First-principles data

compound; space group; system; experiment; theory; K0 [GPa]
rhombohedral GeTe; -; (0001) in-plane biaxial strain of +0.8%; unstrained GeTe (R3m): bulk modulus 35 GPa (synchrotron powder XRD in a diamond anvil cell); DFT-PBEsol; 43
BN; F-43m, no. 216; -; bulk modulus 400 GPa (zinc blende, Brillouin scattering); rev-vdW-DF2; 375
MgGeN2; R-3m, no. 166; +1.6% [0001] uniaxial strain; -; DFT-PBEsol; 187
ScLu2Mg3; P-3m1, no. 164; -; -; PET-OMAD-S (machine-learned potential); 47